RbGa7 (R-3m): theory against experiment

Volume. Calculations give 22.1 Å³/atom with r2SCAN+rVV10 and 22.48 Å³/atom with DFT (r2SCAN). Experiment gives 22.46 Å³/atom (diffraction).